compound & space group & case & expt. & theory & remark & result \\
\hline
Cu2AsCl & P3m1 & - & - & SCAN & - & average DOS within approximately ±0.2 eV of the Fermi level 0.356 states/eV per atom; average v_F 5.148 10⁵ m/s \\
BaSrHfSnO6 & Pmmm & uniaxial strain ∥ [010]: +1.6%, transverse dimensions constant & - & PBE & - & total energy per atom referenced to zero strain 3.029 meV per atom; uniaxial stress (tension positive) 4.132 GPa \\
YLuO3 & P6_3/mmc & uniaxial strain ε = -2.4% along [0001] & - & MACE-MPA-0 (machine-learned potential) & - & atomic volume 14.6 Å³/atom \\
EuGeN2 & P3m1 & -1% equibiaxial strain in (0001) & - & PBEsol & - & cell parameter a 3.438 Å; unit-cell parameter c 5.942 Å; ρ_calc 6.895 g/cm^3; mean nearest-neighbor separation 1.983 Å; shortest Eu–neighbor distance in the first coordination shell 2.253 Å; maximum first-shell bond length around europium 2.499 Å \\
ordered PbS0.5Se0.25Te0.25 & R3m & - & - & MACE-MPA-0 (machine-learned potential) & - & C44 31.00 GPa \\
ordered InAs0.75P0.25 & P-43m & +2.4% equibiaxial strain in (001) & - & PBE & - & atomic volume 29.4 Å³/atom \\
NaLiNb2O6 & R3 & +1.5% uniaxial strain along [0001] & - & SevenNet-0 (machine-learned potential) & - & total energy per atom referenced to zero strain 1.136 meV per atom; uniaxial stress (tension positive) 2.053 GPa \\
InGaS2 & P-6m2 & - & - & PBE+D3(BJ) & - & C13 12.17 GPa; C33 40.15 GPa; C44 9.82 GPa \\
arsenic & - & 2D sheet, under an in-plane biaxial strain of +1% & - & PBEsol & - & EA 3.99 eV \\
tungsten disulfide & P6_3/mmc & - & refractive index = 2.44 (layered, uniaxial, at 1550 nm, along c, spectroscopic ellipsometry); WS2 (3R, R3m): electronic permittivity = 6.8 (along c, from reflectance at 0.83 um, at liquid-nitrogen temperature) & r²SCAN & - & average ε_∞ 11.19; directionally averaged long-wavelength refractive index 3.345 \\
ordered Sn0.25Ge0.5Si0.25O2 & Immm & - & - & PBEsol & - & atomic volume 9.7 Å³/atom \\
Sn3Ge2Pb & Imm2 & - & - & PBE+SOC & doubtful: it includes the strain energy of another functional's geometry & formation enthalpy 0.13 eV/atom \\
wurtzite indium phosphide & P6_3mc & - & InP (P63mc): band gap = 1.42 eV (nanostructure, 300 K, photoluminescence) & HSE06 & - & calculated electronic band gap 1.28 eV \\
cobalt phosphorus trisulfide & C2/m & - & ordered moment = 3.4 μB (monoclinic layered van der Waals, for Co, neutron diffraction) & HSE06 & - & max. atomic spin moment m_s 0.905 Bohr magnetons \\
Y3InN4 & R-3m & +1.2% biaxial strain in the (0001) plane & - & PET-OMat-S+D3(BJ) (machine-learned potential) & - & total energy per atom referenced to zero strain 4.481 meV per atom; average in-plane stress (tensile positive) 4.231 GPa \\
YTlBr4 & Cmmm & +0.75% uniaxial strain along [001] & - & HSE06@PBE & - & calculated electronic band gap 3.97 eV \\
Ag5InBiO6 & P312 & - & - & LDA & - & average DOS within approximately ±0.4 eV of the Fermi level 0.196 states/eV per atom \\
LaAgLi & P-6m2 & - & - & PBE & - & formation enthalpy -0.15 eV/atom \\
Nb2CrSe4 & C2/m & uniaxial strain ε = +1% along [100] & - & PBEsol & doubtful & average DOS within approximately ±0.2 eV of the Fermi level 0.861 states/eV per atom; total energy per atom referenced to zero strain 0.789 meV per atom; uniaxial stress (tension positive) 1.498 GPa \\
HfNbS4 & - & 2D sheet, under an in-plane biaxial strain of -1% & - & PBEsol & - & WF 5.39 eV \\
PdNi3 & R-3m & - & - & PBEsol & - & cell parameter a 2.566 Å; unit-cell parameter c 24.45 Å; ρ_calc 10.09 g/cm^3; mean nearest-neighbor separation 2.463 Å \\
PtCuAl4 & P4/mmm & - & - & MACE-MPA-0 (machine-learned potential) & - & formation enthalpy -0.35 eV/atom \\
ordered Zn0.5Hg0.5Se0.75Te0.25 & Pm & P = 4 GPa & - & PBEsol & - & maximum first-shell bond length around tellurium 2.711 Å; ΔV/V -6.515 % \\
YAl4N5 & I4/m & - & - & PBE & - & C13 126.1 GPa; C33 289.1 GPa; C44 100.7 GPa; ν_H 0.258; longitudinal wave velocity of the polycrystalline aggregate 9.069 km/s; transverse sound velocity v_t of the polycrystalline aggregate 5.179 km/s \\
LiSbSe2 & R-3m & - & - & GW (G0W0@PBE) & - & calculated electronic band gap 1.00 eV \\
Zn6SSe5 & R3 & - & - & SevenNet-l3i5 (machine-learned potential) & - & Hill shear modulus 22.52 GPa; isotropic Young's modulus in the Voigt–Reuss–Hill (VRH) scheme 59.96 GPa; C11 90.64 GPa; C12 48.17 GPa; C13 36.31 GPa; C33 110.5 GPa \\
ScInN2 & R-3m & - & - & r²SCAN & - & C13 97.07 GPa; C33 393.4 GPa; C44 107.8 GPa \\
LiBiI4 & Imma & -0.5% biaxial strain in the (001) plane & - & PBE & - & electron effective mass 0.39 m_e \\
double perovskite cesium silver indium bromide & - & - & - & TPSS & - & atomic volume 34.8 Å³/atom \\
hexagonal indium nitride & - & - & InN (F-43m): highest zone-centre phonon = 457 cm⁻¹ (film, Raman scattering) & TPSS & without LO-TO splitting & highest phonon wavenumber at q = 0 (without LO–TO splitting) 553 cm^-1 \\
indium oxide & P3_121 & - & - & GLLB-SC & doubtful & hole effective mass (harmonic mean over directions) 2.264 m_e \\
Zr6TiTe2 & P-62m & - & - & PBEsol & - & atomic volume 21.2 Å³/atom \\